1. rhombohedral LiScTe2 (#160): HSE06 hybrid DFT calculated band gap 2.1 eV
2. α-aluminum trihydride, (11-20) slab, thickness t = 4.5 Å: HSE06@PBE calculated band gap 4.1 eV [measured: bulk AlH3 (R-3c): optical gap = 3.72 eV (powder, UV-vis diffuse reflectance absorption edge)]
3. IrAl3 (P63/mmc), (11-20) surface, 10.7 Å film: DFT (PBE) calculated band gap 0.0 eV
4. monoclinic Bi3SbTe6 (#8), nanosheet, number of layers: 1: HSE06 hybrid DFT calculated band gap 1.4 eV
5. Ta2O5 (Cmmm): DFT (PBEsol) calculated band gap 2.1 eV [measured: Ta2O5 (Amm2): band gap = 4.0 eV (powder, diffuse reflectance)]
6. ZrTi3 (Imm2): DFT (PBE) calculated band gap 0.0 eV [measured: Ti0.75Zr0.25 (alloy, α (hcp), P63/mmc): band gap = 0 eV (a metal, no gap)]
7. rhombohedral germanium triphosphide (GeP3) (#166): DFT (PBEsol) calculated band gap 0.0 eV
8. rhombohedral BiSbSTe2 (#160), nanosheet, 2-layer-thick film: HSE06@PBE calculated band gap 0.8 eV
9. triclinic Si2GeN4 (#1): PW91 calculated band gap 4.0 eV
10. trigonal CoPdNi (#156): vdW-DF2 calculated band gap 0.0 eV
11. orthorhombic HfTaCrN3 (#44): DFT (PBEsol) calculated band gap 0.0 eV
12. thortveitite-type indium pyrosilicate: TPSS calculated band gap 3.3 eV
13. WSSe (P-3m1), sheet, 2 layers: HSE06 hybrid DFT calculated band gap 1.6 eV [measured: WSSe (P3m1): optical gap = 1.89 eV (film, 1 layer, 4 K, reflectance contrast and photoluminescence)]
14. orthorhombic Al2Cu (#71), (001) slab, thickness t = 16.6 Å: DFT (PBEsol) calculated band gap 0.0 eV [measured: bulk Al2Cu (Al2Cu type, I4/mcm): band gap = 0 eV (a metal, no gap)]
15. monoclinic K2Na3Ag3Se4 (#8): WC calculated band gap 0.9 eV
16. tetragonal titanium disulphide (TiS2) (#122), (110) slab, thickness t = 7.6 Å: HSE03 calculated band gap 1.7 eV [measured: TiS2 (P-3m1): band gap = 0.3 eV (give or take 0.1, an indirect gap, at an unstated temperature, by angle-resolved photoemission, on a nearly stoichiometric sample)]
17. chalcostibite CuSbS2 (Pnma), (010) surface, 9.6 Å film: HSE06 hybrid DFT calculated band gap 1.5 eV [measured: CuSbS2 (Pnma): band gap = 1.5 eV (direct, p-type)]
18. diamond cubic elemental silicon, (001) slab, 8.2 Å layer with hydrogen surface passivation: HSE06@PBE calculated band gap 2.2 eV [measured: bulk Si (cubic, Fd-3m): band gap = 1.12 eV (298 K)]
19. trigonal RuCoNiGe6 (#156): r2SCAN meta-GGA calculated band gap 0.0 eV
20. orthorhombic TaNbN2 (#44), (100) slab, thickness t = 5.8 Å: DFT-LDA calculated band gap 0.0 eV
21. rhombohedral MgZnO2 (#166), (11-20) slab, thickness t = 6.1 Å: PBE0@PBE calculated band gap 3.5 eV [measured: Mg0.5Zn0.5O (alloy): band gap = 4.5 eV (film, metastable solid solution)]
22. h-scandium(III) nitride: DFT (PBE) calculated band gap 0.4 eV [measured: ScN (Fm-3m): band gap = 0.9 eV]
23. cubic diamond (carbon): PBE0 calculated band gap 6.1 eV [measured: band gap = 5.48 eV (diamond, 0 K)]
24. trigonal BaAlSiH (#156), (11-20) slab, thickness t = 10.8 Å: DFT (PBE) calculated band gap 0.5 eV
25. InGaAl4P4As2 (C2): SCAN calculated band gap 1.7 eV
26. tetragonal HfZrGe2O8 (#82): DFT (PBE) calculated band gap 3.8 eV
27. lead monoselenide (PbSe), thin (110)-oriented layer, ca. 13 Å thick, outermost lead exchanged for germanium: r2SCAN+rVV10 calculated band gap 0.7 eV
28. trigonal GaAl5N6 (#157), (10-10) slab, thickness t = 9.4 Å: PBE0@PBE calculated band gap 4.7 eV
29. beta-gallium monosulfide, nanosheet, number of layers: 1: HSE06@PBE calculated band gap 3.3 eV [measured: GaS (beta-GaS, hexagonal layered, P63/mmc): band gap = 2.44 eV (few layers, 10.3 nm, spectroscopic imaging ellipsometry)]
30. cubic cesium hexaiodozirconate: HSE06@PBE calculated band gap 3.0 eV
31. As2Sb2SeTe2S3, nanosheet: PBEsol+D3(BJ) (remark: doubtful: the gap is so narrow that the bands may be crossed or inverted) calculated band gap 0.1 eV
32. orthorhombic TlInBi2 (#51), (100) slab, thickness t = 7.2 Å: DFT (PBEsol) calculated band gap 0.0 eV